NaBeAs (P4/nmm, no. 129) | HSE06 | volume: 17.2 A^3/atom; vs measured: NaBeAs (P63/mmc): volume = 18.85 Å³/atom (diffraction)
Hg4(OH)Cl3 (Pm) | r2SCAN+D4 | magnetization M: 0.00 μB/atom
Ca3Al2As4 (C2/c, no. 15) | r2SCAN (remark: without LO-TO splitting) | ω_max(Γ): 368 cm-1
SrNb3O6 (P-62m, no. 189) | r2SCAN | spectral width of the transparent region above the lowest plasmon frequency: 0.00 eV | hyperbolic bandwidth: 0.35 eV | C* value in CIELAB colour space: 9 | L* colour parameter: 55 | CIE a*: -2 | CIE b*: -9
IrAsSe (Pmn21, no. 31) | r2SCAN+rVV10 | mass per unit volume: 10.52 g cm⁻³ | decomposition energy (negative if stable): 36 meV/atom | cohesive energy (E_coh): 5.05 eV per atom; vs measured: IrAsSe (pyrite-type derivative): density = 10.97 g/cm³ (298 K, X-ray density)
Nb4C2PCl2 (R3m, no. 160) | r2SCAN+rVV10 | formation energy: -1.05 eV per atom
NaTaO3 (R3m, no. 160) | r2SCAN | optical dielectric constant: 4.54 | minimum optical vibrational frequency: 53 cm-1 | frequency of the highest optical mode at the Γ point (LO–TO splitting included): 876 cm-1 | frequency of Na vibrating in phase with its periodic images: 124 cm-1
SrAgGe (P63/mmc, no. 194) | r2SCAN+rVV10 | intraband plasma frequency maximised over crystal directions: 4.70 eV | plasma frequency spread Δω_p (max − min): 1.56 eV
Cs2Ca(SeO3)2 (R-3m) | HSE06 | calculated band-gap energy: 5.82 eV
NaCa4(BO3)3 (Pm, no. 6) | HSE06 | calculated band-gap energy: 5.86 eV
BiAsO4 (I41/amd), gap: HSE06 | the Bethe-Salpeter equation (on r2SCAN's bands, from HSE06's gap) | optical gap (first bright exciton, based on the HSE06 fundamental gap): 4.45 eV
Co2Ga3 (P-3m1, no. 164) | r2SCAN (remark: the magnetic order is undecided) | magnetization M: 0.26 μB/atom
BaAgGe (P-6m2, no. 187) | r2SCAN | mass per unit volume: 6.08 g cm⁻³ | decomposition energy (negative if stable): 67 meV/atom | cohesive energy (E_coh): 3.37 eV per atom | DOS at the Fermi level: 0.85 per eV per atom
CaPt2Al2 (I4/mmm, no. 139), wavelength: 633, thickness: 10 | PBEsol | CIE b*: 23 | C* value in CIELAB colour space: 23 | total solar absorptance of a smooth, flat surface: 29 % | visible light transmittance of a film 10 nm thick: 40 % | hyperbolic bandwidth: 0.00 eV | reflectivity difference ΔR between polarisations at λ = 633 nm: 6 points
MgNiGe (Pnma, no. 62) | r2SCAN | spectrally averaged (700–1350 nm) volume-normalised absorption of a small nanosphere in water: 4.9 μm² per μm³ | spectrally averaged (400–700 nm) volume-normalised absorption of a small nanosphere in water: 20.4 μm² per μm³
GaGe3As (R-3m, no. 166) | r2SCAN+D4 | electron effective mass for density of states calculations: 0.36 m₀ | smallest splitting between the lowest and next conduction bands near the conduction band minimum: 0.09 eV | smallest principal value of the conduction-band effective mass tensor: 0.09 m₀ | electron effective mass in the heaviest direction: 1.82 m₀ | interband spacing to the next-higher band at the electron band edge: 0.25 eV | valence-band DOS effective mass: 0.88 m₀
LaScSi2H2 (Amm2, no. 38) | r2SCAN | ρ(300 K) for 8 nm × 8 nm wire from r2SCAN: 39.0 μΩ-cm
In3AsSe3 (P3m1, no. 156) | HSE06+D3 | calculated minimum vertical gap between the valence and conduction bands: 0.98 eV | mass per unit volume: 5.91 g cm⁻³
Sc3IF8 (I4mm, no. 107) | r2SCAN | optical dielectric constant: 2.71 | minimum optical vibrational frequency: -13 cm-1 | frequency of the highest optical mode at the Γ point (LO–TO splitting included): 660 cm-1 | refractive index for light polarised along the slowest principal axis: 1.65 | largest principal Born effective charge of Sc: 4.92 e
Zn2Mo3O8 (P63mc, no. 186) | r2SCAN | magnetization M: 0.00 μB/atom
BaGe5 (Imma, no. 74) | r2SCAN | total solar absorptance of a smooth, flat surface: 41 % | plasmonic FOM (−Re ε/Im ε) at 800 nm: 0.00 | R(800 nm): 59 % | visible light transmittance of a film 10 nm thick: 18 %
TlPSe2S (Immm, no. 71) | r2SCAN+rVV10 (remark: without LO-TO splitting) | ω_max(Γ): 514 cm-1
KCa(CO3)F (P-6m2, no. 187) | DD-r2SCANH | DD-r2SCANH minimum direct gap minus fundamental gap: 0.00 eV
NaLi2Bi (Fm-3m, no. 225) | r2SCAN | magnetization M: 0.00 μB/atom